First-principles data

Compound & Space group & System & measured & Method & Remark & Result \\
\hline
CuBi & Pmma & - & - & r2SCAN+D3(BJ) & - & density of states within about 0.2 eV of the Fermi level 0.306 states/eV per atom \\
Zr$_{3}$Ga$_{4}$ & #71 & under biaxial strain of -1% in the (001) plane & - & r2SCAN & - & density of states within about 0.2 eV of the Fermi level 0.409 states/eV per atom; energy relative to the unstrained cell 3.311 meV/atom; mean in-plane stress, positive in tension -2.735 GPa \\
BaCuZn3 & Pm-3m & on the lattice of BaPtZn3 & - & HSE06 & - & density of states within about 0.2 eV of the Fermi level 0.521 states/eV per atom; shear modulus (Hill average) 20.32 GPa; Young's modulus (Hill average) 50.89 GPa; elastic constant C11 96.33 GPa; elastic constant C12 3.22 GPa; elastic constant C44 10.77 GPa \\
NbIr$_{2}$ & #63 & - & - & LDA (VWN) & - & density of states within about 0.2 eV of the Fermi level 0.873 states/eV per atom \\
CaAgZnSi2 & I-4m2 & - & - & HSE06 & - & density of states within about 0.2 eV of the Fermi level 0.152 states/eV per atom; shear modulus (Hill average) 49.67 GPa; Young's modulus (Hill average) 122.8 GPa; elastic constant C11 138.8 GPa; elastic constant C12 37.00 GPa; elastic constant C13 48.39 GPa \\
YZnGa & P-6m2 & - & - & LDA & - & density of states within about 0.2 eV of the Fermi level 0.590 states/eV per atom; mean Fermi velocity 5.176 10⁵ m/s \\
B2 MgLa & Pm-3m & - & - & PBEsol & - & density of states within about 0.2 eV of the Fermi level 0.982 states/eV per atom; mean Fermi velocity 3.738 10⁵ m/s; shear modulus (Hill average) 20.97 GPa; Young's modulus (Hill average) 52.91 GPa; elastic constant C11 47.81 GPa; elastic constant C12 31.53 GPa \\
TiTa$_{2}$SnC$_{4}$ & #160 & - & - & r2SCAN & - & density of states within about 0.2 eV of the Fermi level 0.143 states/eV per atom \\
Mg$_{2}$Hf$_{2}$Ti & #139 & - & - & SCAN & - & density of states within about 0.2 eV of the Fermi level 0.697 states/eV per atom \\
PbSiC$_{2}$ & #25 & P = 1 GPa & - & r2SCAN+rVV10 & - & density of states within about 0.2 eV of the Fermi level 0.304 states/eV per atom \\
CaAlBr$_{6}$ & #225 & - & - & LDA & - & density of states within about 0.2 eV of the Fermi level 0.812 states/eV per atom \\
TiTeSe$_{2}$ & #6 & under uniaxial strain of +3.6% in the [100] direction & - & r2SCAN+rVV10 & doubtful: the average over energy may be far from the value at the Fermi level itself, and can even change the other way & density of states within about 0.2 eV of the Fermi level 0.189 states/eV per atom \\
NbS2 & - & sheet, +2% uniaxial strain in its plane, at right angles to a shortest lattice vector, other dimensions held & - & r2SCAN & - & density of states within about 0.2 eV of the Fermi level 0.648 states/eV per atom; energy relative to the unstrained cell 3.225 meV/atom; uniaxial stress, positive in tension 1.755 N/m \\
SnGe$_{3}$Pb$_{6}$ & #119 & under biaxial strain of +3% in the (001) plane & - & BLYP & - & density of states within about 0.2 eV of the Fermi level 0.263 states/eV per atom \\
MgCu2-type ZrFe$_{2}$ & - & under biaxial strain of -1.5% in the (001) plane & unstrained ZrFe2 (Fd-3m): ordered moment 2.11 μB (single crystal, for Fe, 4.2 K, polarized and unpolarized neutron diffraction) & AM05 & - & density of states within about 0.2 eV of the Fermi level 0.921 states/eV per atom; spin polarisation near the Fermi level -14.19 %; largest spin moment on one atom 1.651 μB \\
Sc$_{2}$In$_{2}$Se$_{3}$Te$_{3}$ & #6 & P = 4 GPa & - & r2SCAN & - & density of states within about 0.2 eV of the Fermi level 0.260 states/eV per atom \\